Compound & Space group & Case & Method & Remark & CBM depth below vacuum [eV] & lab value \\
\hline
Cd$_3$O$_2$Cl$_2$(010) surface & P2$_1$/c, monoclinic & slab thickness = 10.1 Å & r2SCAN & - & 4.56 & - \\
cesium hexafluoroaurate(V) & R$\bar{3}$, rhombohedral & (11$\bar{2}$0) surface, slab thickness = 11.9 Å & PBEsol & - & 6.40 & - \\
hafnium zirconium sulfide HfZr$_2$S$_6$ & P$\bar{3}$1m, trigonal & two-dimensional structure, 1L nanosheet & HSE06+D3 & - & 5.02 & - \\
BaGaGeH(11$\bar{2}$0) surface & P3m1, trigonal & slab thickness = 10.8 Å & r2SCAN & - & 2.94 & - \\
beta-SrHN(010) surface & - & slab thickness = 3.9 Å & r2SCAN & - & 1.44 & - \\
ordered Sc$_{0.5}$Al$_{0.5}$N & - & thin film exposing the (001) face, around 8 Å thick, {100} surface in the parent cubic setting & r2SCAN & - & 1.94 & - \\
Sn$_2$GeS$_2$Se$_4$ & C2/m, monoclinic & two-dimensional structure, number of layers: 2 & HISS & - & 5.37 & - \\
Cu2HgGeSTe3 & Cm & (010) surface, 8.5 Å film & r2SCAN & - & 4.17 & - \\
ScIn3AlN5 & Imm2 & (100) surface, 3.4 Å film & PBEsol & - & 3.58 & - \\
lead disulfide & - & thin film exposing the (010) face, approx. thickness 10 Å, Ge instead of the outermost Pb & r2SCAN & - & 4.37 & - \\
ordered Cd$_{0.8}$Hg$_{0.2}$S$_{0.6}$Te$_{0.4}$(010) surface & Cm, monoclinic & slab thickness = 4.3 Å & PBEsol & - & 3.67 & - \\
Sn$_4$PtS$_9$Se & Cm, monoclinic & two-dimensional structure, number of layers: 2 & HSE06+D3(BJ) & doubtful & 4.81 & - \\
lithium niobate-type magnesium metatitanate(11$\bar{2}$0) surface & - & slab thickness = 7.6 Å & vdW-DF3-opt1 & - & 4.04 & - \\
lead sulphide(11$\bar{2}$0) surface & P6$_3$/mmc, hexagonal & slab thickness = 8.1 Å & HLE17 & - & 4.01 & PbS (Fm-3m): electron affinity 4.6 eV (300 K) \\
cesium lead tin telluride Cs$_2$PbSn$_2$Te$_4$ & C2/m, monoclinic & (010) surface, slab thickness = 8.8 Å & HSE06 & - & 3.31 & - \\
actinium oxychloride(100) surface & P4/nmm, tetragonal & slab thickness = 6.3 Å & PBEsol & - & 1.46 & - \\
CaLaAsSe(11$\bar{2}$0) surface & R3m, rhombohedral & slab thickness = 6.4 Å & HISS & - & 2.90 & - \\
TiCl2 & R3m & sheet, 4 layers & LDA & - & 3.65 & - \\
InBiO4 & Cmmm & (010) surface, 10.6 Å film & WC & - & 7.18 & - \\
Tl$_3$OAt(10$\bar{1}$0) surface & P6$_3$/mmc, hexagonal & slab thickness = 12.4 Å & r2SCAN & - & 3.30 & - \\
lithium superoxide(001) surface & Pa$\bar{3}$, cubic & slab thickness = 9.6 Å & HSE06 & - & 4.31 & - \\
HfZr2TiO8 & Imm2 & (100) surface, 10.1 Å film & SOGGA & doubtful: a label or description may not fit the structure that was computed & 5.03 & - \\
CaOCl & C2/m, monoclinic & two-dimensional structure, 1L nanosheet & r2SCAN+D3(BJ)-ATM & - & 4.23 & - \\
molybdenum(IV) telluride & P$\bar{6}$m2, hexagonal & two-dimensional structure, 1L nanosheet & rVV10 & - & 4.00 & MoTe2 (P63/mmc): electron affinity 4.14 eV (film, 5.6 nm, UPS valence edge combined with the Tauc gap) \\